Computed values

## tetragonal Al2 Au2 Th1 (P4/nmm)
GGA-PBEsol results
lowest zone-center optical phonon frequency (negative if imaginary): 56.94 cm⁻¹

## cubic Cl3 K1 Pb1 (Pm$\bar{3}$m)
WC results
calculated band gap E$_{g}$: 1.95 eV

## Ge1 S1 Se1, atomically thin sheet
HSE06@PBE results
remark: doubtful
ionization energy: 6.10 eV

## tetragonal O6 Re1 W1 (P4/mmm)
PET-OMAD-S (machine-learned potential) results
lowest zone-center optical phonon frequency (negative if imaginary): 54.28 cm⁻¹

## Pb2SnTiO6 (Pmm2)
GGA-PBEsol results
mean atomic volume: 13.2 Å3/atom

## trigonal Ga1 In3 Se2 Te2 (P3m1), +1.6% strain along [11$\bar{2}$0], no Poisson relaxation
SevenNet-l3i5+D3(BJ) (machine-learned potential) results
total energy per atom referenced to zero strain: 1.139 meV per atom
applied uniaxial stress (σ > 0 for tension): 0.724 GPa

## HfTi3O8 (Cm), -0.5% biaxial strain in the (100) plane
PW91 results
remark: doubtful
average electron effective mass: 2.27 m0

## TaMnSb (Pnma)
GGA-PBE results
formation enthalpy: 0.11 eV/atom

## ZrSn3Se5Te3 (P3m1)
rev-vdW-DF2 results
remark: doubtful: the average over energy may be far from the value at the Fermi level itself, and can even change the other way
electronic DOS in a window of about ±0.4 eV centered on the Fermi energy: 0.360 states/eV per atom

## 3R-ScCuO$_{2}$, +1.2% axial strain in the [0001] direction
PBE0 results
calculated minimum direct energy gap: 4.475 eV
observed: unstrained ScCuO2 (3-layer polytype, R-3m): optical gap 3.88 eV (powder, UV-vis absorption spectra)

## rhombohedral Ge2 Mg1 O6 Zn1 (R3), -2.4% axial strain in the [11$\bar{2}$0] direction
LDA results
calculated band gap E$_{g}$: 3.03 eV

## Ru2PtNi (P2/m), at 6 GPa
GGA-PBE results
a-axis lattice constant: 4.568 angstrom
unit-cell edge length b: 2.674 angstrom
lattice parameter c: 4.618 angstrom
crystallographic density D$_{x}$: 14.19 g/cc
mean nearest-neighbour (NN) spacing: 2.647 angstrom
min. Ni–1NN distance: 2.647 angstrom

## CrNiTe2 (P-3m1), -3% uniaxial strain along [11-20]
GGA-PBEsol results
total magnetic moment per atom: 0.65 μB per atom

## tetragonal MgCl$_{2}$ (anhydrous magnesium chloride) (P4$_{2}$/mnm)
r²SCAN results
calculated band gap E$_{g}$: 5.57 eV
observed: MgCl2 (R-3m): band gap 9.2 eV

## Bi2 Pb1 Se4, atomically thin sheet, in-plane uniaxial ε = +1%, ⊥ shortest lattice translation
PW91 results
average electron effective mass: 0.11 m0

## orthorhombic Al1 Cu1 Se4 Si1 (Aem2)
PET-OMAD-S (machine-learned potential) results
formation enthalpy: -0.42 eV/atom